First-principles data

Q: What does QSGW with the vertex give for HgTlCl₃ [No. 62] (geometry optimized at the r²SCAN+rVV10 level)?
A: The computed least direct gap is 4.78 eV.
In experiments on it, the band gap is 2.74 eV (single crystal, 292 K, optical absorption edge).

Task: estimate the r2SCAN result for AlTa₄C₃ [No. 194].
Answer: volume 13 Å³/atom
In experiments on AlTa4C3 (P63/mmc), the volume is 12.64 Å³/atom (293 K, diffraction).

Q: What does LDA give for hexagonal close-packed Lu?
A: The volume is 26 Å³/atom.
When it is measured, the volume is 29.69 Å³/atom (diffraction).

Task: estimate the PBE0 result for cubic PbCsCl₃.
Answer: lattice constant a 5.705 Å
As measured, it has a = 5.605 Å (diffraction).

Q: What does revPBE give for EuKSiS₄ [No. 4]?
A: The net magnetic moment is 0.9 μB/atom.

Q: What does revPBE+D3 give for Bi2MnTe4 [R-3m] (remark: D3 may have made this false; in its own antiferromagnetic order)?
A: The net magnetic moment is 0.0 μB/atom.

Task: estimate the vdW-DF2 result for half-Heusler SnPdHf.
Answer: volume 23 Å³/atom
When it is measured, the volume is 20.83 Å³/atom (diffraction).

Task: estimate the B3LYP result for Cs2SO4 [Pnma].
Answer: volume 22 Å³/atom
Experimentally, Cs2SO4 (Pnma) has a volume of 20.13 Å³/atom (diffraction).

Q: What does HSEsol give for rhombohedral Sb2Te3 [R-3m]?
A: The elastic constant C33 is 32.1 GPa, the elastic constant C44 is 19.2 GPa and the elastic constant C66 is 30.1 GPa.

Q: What does revPBE give for MoZnO₄ [No. 2]?
A: The volume is 16 Å³/atom.
In experiments on MoZnO4 (P-1), the volume is 14.27 Å³/atom (diffraction).

Task: estimate the optB86b-vdW result for trigonal Bi₂Mg₃.
Answer: isotropic shear modulus 16.1 GPa, isotropic Young's modulus 42.4 GPa, isotropic Poisson's ratio 0.316, elastic constant C11 63.5 GPa, elastic constant C12 33.5 GPa and elastic constant C13 20.4 GPa
Measurements on it find a shear modulus of 13.4 GPa (resonant ultrasound spectroscopy) and a Young's modulus of 36 GPa (by resonant ultrasound spectroscopy).

Q: What does PBE give for monoclinic LiBO₂?
A: The volume is 10 Å³/atom.
Experimentally, LiBO2 (P21/c) has a volume of 9.26 Å³/atom (diffraction).

Q: What does SCAN give for C15 Zn₂Zr [No. 227]?
A: The volume is 16 Å³/atom.
Experimentally, Zn2Zr (Fd-3m) has a volume of 16.86 Å³/atom (diffraction).

Task: estimate the r2SCAN result for NaGe₃P₃ [No. 26].
Answer: computed least direct gap 1.70 eV

Task: estimate the r2SCAN result for half-Heusler NiMnSb.
Answer: longitudinal speed of sound 4.92 km/s

Q: What does r2SCAN give for Na3VB6O13 [P212121]?
A: The lattice constant a is 7.649 Å, the lattice constant b is 10.173 Å and the lattice constant c is 12.445 Å.
Measurements on it find a = 7.736, b = 10.188, c = 12.57 Å (273 K, diffraction, on the paper's own axes).

Task: estimate the rev-vdW-DF2, under hydrostatic pressure result for orthorhombic GaLaO₃ [No. 62].
Answer: bulk modulus 163 GPa
In the lab, it shows a bulk modulus of 172 GPa (isothermal equation of state from diffraction to 2.2 GPa).

Q: What does MS2 give for Na2IrO3 [C2/m] (remark: without LO-TO splitting)?
A: The highest zone-center phonon frequency is 571 cm-1.

Task: estimate the OFR2 result for rhombohedral Sb [No. 166].
Answer: longitudinal speed of sound 3.64 km/s, transverse speed of sound 2.07 km/s and Debye temperature 209 K
As measured, it has a longitudinal speed of sound of 3.14 km/s (298 K), a transverse speed of sound of 1800 m/s (α-As type) and a Debye temperature of 207 K (calorimetric).

Task: estimate the LDA result for rutile SnO2 [P42/mnm].
Answer: static dielectric constant 12
In experiments on it, the static permittivity is 14 (cassiterite, natural mineral, dielectric-liquid separation method).

Q: What does RPBE give for skutterudite Os₄CeP₁₂?
A: The volume is 16 Å³/atom.

Q: What does PBE give for TiCl₄ [No. 14]?
A: The lattice constant a is 10.910 Å, the lattice constant b is 7.153 Å, the lattice constant c is 10.890 Å and the cell angle β is 102.47 degrees.

Task: estimate the r²SCAN0 result for Sr-åkermanite (MgSr₂Si₂O₇) [No. 113].
Answer: computed band gap 7.5 eV
Measurements on it find an optical gap of 7.0 eV (roughly, between 10 K and room temperature, from the excitation spectra of Eu²⁺).

Q: What does mTASK give for Cu₂PbO₂ [No. 15] (geometry: r2SCAN)?
A: The computed band gap is 1.4 eV.
Measurements on Cu2PbO2 (C2/c) find a band gap of 1.7 eV (powder, optical measurement).